Calculated properties

[PET-OMAD-S (machine-learned potential)] tausonite (strontium titanium trioxide), uniaxial strain ε = +1.6% along [111]: volume = 12 Å^3/atom; vs lab value: unstrained SrTiO3 (Pm-3m): volume 11.91 Å³/atom (diffraction)
[DFT (r2SCAN)] I₆Li₂Pd (I4/mmm, #139): volume = 36 Å^3/atom